First-principles data

- B2PSb [R3m, no. 160]: DFT (r2SCAN) lattice constant a 3.469 Å, lattice constant c 17.08 Å, density 4.880 g/cm³, mean distance to the nearest neighbour 2.033 Å, shortest distance from P to its first shell of neighbours 1.929 Å, longest distance from P to its first shell of neighbours 2.093 Å
- Ba2BiInS5 [Cmc2_1, no. 36]: DFT (r2SCAN) lattice constant a 4.188 Å, lattice constant b 18.48 Å, lattice constant c 12.91 Å, density 5.044 g/cm³, mean distance to the nearest neighbour 2.693 Å, mean distance from Ba to its 8 nearest neighbours 3.303 Å [lab value: a = 4.253, b = 18.252, c = 12.685 Å (293 K, diffraction, on the paper's own axes), density 5.118 g/cm³ (single crystal, 293 K, X-ray density, single-crystal X-ray diffraction)]
- ZrIr2SSe5 [Cm, no. 8], under 4.5 GPa pressure: r2SCAN+rVV10 lattice constant a 13.01 Å, lattice constant b 3.619 Å, lattice constant c 7.801 Å, density 8.490 g/cm³, mean distance to the nearest neighbour 2.462 Å, shortest distance from Se to its first shell of neighbours 2.476 Å
- Na4Cl3Br [Pm-3m, no. 221]: DFT (r2SCAN) lattice constant a 5.702 Å, density 2.492 g/cm³, mean distance to the nearest neighbour 2.851 Å, mean distance from Na to its 6 nearest neighbours 2.851 Å
- MoPt3 [Pmmn, no. 59], -1.6% (100) biaxial strain: DFT (r2SCAN) lattice constant a 4.629 Å, lattice constant b 5.393 Å, lattice constant c 4.778 Å, density 18.97 g/cm³, mean distance to the nearest neighbour 2.694 Å, shortest distance from Pt to its first shell of neighbours 2.691 Å
- Ga4PAsSb2 [Pmm2]: hybrid DFT (HSE06) lattice constant a 4.141 Å, lattice constant b 8.284 Å, lattice constant c 5.858 Å, density 5.192 g/cm³, mean distance to the nearest neighbour 2.486 Å, shortest distance from As to its first shell of neighbours 2.492 Å
- defect chalcopyrite CdIn2Te4, under 3 GPa pressure: DFT (r2SCAN) lattice constant a 6.154 Å, lattice constant c 12.26 Å, density 6.100 g/cm³, mean distance to the nearest neighbour 2.777 Å, shortest distance from In to its first shell of neighbours 2.772 Å, longest distance from In to its first shell of neighbours 2.789 Å [lab value: CdIn2Te4 (defect chalcopyrite, I-4) at ambient pressure: a = 6.205, c = 12.41 Å (298 K), density 5.9 g/cm³]
- CdGa4P4Se [R3m, no. 160]: hybrid DFT (HSE06) lattice constant a 3.916 Å, lattice constant c 49.21 Å, density 4.528 g/cm³, mean distance to the nearest neighbour 2.397 Å, shortest distance from Ga to its first shell of neighbours 2.380 Å, longest distance from Ga to its first shell of neighbours 2.423 Å
- Hf2TiSiC4 [P3m1, no. 156], under 8 GPa pressure: hybrid DFT (HSE06) lattice constant a 3.357 Å, lattice constant c 10.82 Å, density 7.565 g/cm³, mean distance to the nearest neighbour 1.992 Å, shortest distance from C to its first shell of neighbours 1.881 Å, longest distance from C to its first shell of neighbours 2.185 Å
- SbAsP6 [R3, no. 146]: DFT (r2SCAN) lattice constant a 8.203 Å, lattice constant c 9.083 Å, density 3.600 g/cm³, mean distance to the nearest neighbour 2.290 Å
- CuAgZnSiSTe3 [P1, no. 1], -0.8% (001) biaxial strain: hybrid DFT (HSE06) lattice constant a 5.820 Å, lattice constant b 5.862 Å, lattice constant c 7.267 Å, density 5.456 g/cm³, mean distance to the nearest neighbour 2.401 Å, shortest distance from Ag to its first shell of neighbours 2.520 Å
- Ca2AgSi [Fm-3m, no. 225]: DFT (r2SCAN) lattice constant a 7.235 Å, density 3.791 g/cm³, mean distance to the nearest neighbour 3.133 Å
- Hf2AlC [C2/m, no. 12]: DFT (r2SCAN) lattice constant a 5.652 Å, lattice constant b 3.264 Å, lattice constant c 7.409 Å, density 9.950 g/cm³, mean distance to the nearest neighbour 2.445 Å, mean distance from C to its 6 nearest neighbours 2.261 Å [lab value: Hf2AlC (P63/mmc): density 9.94 g/cm³ (theoretical density from lattice parameters)]
- InGa6As5Sb2 [Imm2, no. 44], -1% (001) biaxial strain: DFT (r2SCAN) lattice constant a 4.102 Å, lattice constant b 4.110 Å, lattice constant c 41.40 Å, density 5.478 g/cm³, mean distance to the nearest neighbour 2.511 Å, shortest distance from As to its first shell of neighbours 2.470 Å
- BaBi2ZrO6 [R-3, no. 148]: DFT (r2SCAN) lattice constant a 6.431 Å, lattice constant c 14.72 Å, density 7.016 g/cm³, mean distance to the nearest neighbour 2.203 Å, shortest distance from O to its first shell of neighbours 2.120 Å, longest distance from O to its first shell of neighbours 2.120 Å
- TiIr [Cmmm], +0.75% biaxial strain in the (001) plane: DFT (r2SCAN) lattice constant a 5.982 Å, lattice constant b 6.894 Å, lattice constant c 2.909 Å, density 13.29 g/cm³, mean distance to the nearest neighbour 2.664 Å, shortest distance from Ir to its first shell of neighbours 2.664 Å
- In2GaAsSb2 [P-4m2, no. 115], under 6 GPa pressure: DFT (r2SCAN) lattice constant a 4.292 Å, lattice constant c 18.25 Å, density 6.105 g/cm³, mean distance to the nearest neighbour 2.597 Å, shortest distance from Ga to its first shell of neighbours 2.584 Å, longest distance from Ga to its first shell of neighbours 2.592 Å
- Sc3SbTe2 [Immm, no. 71]: DFT (r2SCAN) lattice constant a 4.165 Å, lattice constant b 5.874 Å, lattice constant c 12.52 Å, density 5.548 g/cm³, mean distance to the nearest neighbour 2.904 Å
- CrSnO2 [P6_3/mmc, no. 194], +1.5% (11-20) biaxial strain: DFT (r2SCAN) lattice constant a 3.085 Å, lattice constant c 13.29 Å, density 6.229 g/cm³, mean distance to the nearest neighbour 2.099 Å, shortest distance from Cr to its first shell of neighbours 2.021 Å, longest distance from Cr to its first shell of neighbours 2.042 Å
- CoPtSe4 [P2/m, no. 10], [010] axis strained uniaxially by -1.5%: r2SCAN+rVV10 lattice constant a 5.038 Å, lattice constant b 3.567 Å, lattice constant c 6.329 Å, density 8.320 g/cm³, mean distance to the nearest neighbour 2.392 Å, shortest distance from Co to its first shell of neighbours 2.372 Å
- K2PbSTe [P2_1/m, no. 11]: DFT (r2SCAN) lattice constant a 9.109 Å, lattice constant b 4.535 Å, lattice constant c 9.797 Å, density 3.772 g/cm³, mean distance to the nearest neighbour 2.896 Å, β of the conventional cell 104.4 °
- Ge5Si3 [P-4m2, no. 115]: DFT (r2SCAN) lattice constant a 3.948 Å, lattice constant c 11.15 Å, density 4.274 g/cm³, mean distance to the nearest neighbour 2.409 Å
- ZrTiZn4 [F-43m]: DFT (r2SCAN) lattice constant a 7.222 Å, density 7.064 g/cm³, mean distance to the nearest neighbour 2.698 Å, shortest distance from Ti to its first shell of neighbours 2.994 Å, longest distance from Ti to its first shell of neighbours 3.127 Å
- AgAuSn8 [C222], +1% biaxial strain in the (100) plane: DFT (r2SCAN) lattice constant a 6.422 Å, lattice constant b 12.27 Å, lattice constant c 6.577 Å, density 8.037 g/cm³, mean distance to the nearest neighbour 2.902 Å, shortest distance from Au to its first shell of neighbours 2.894 Å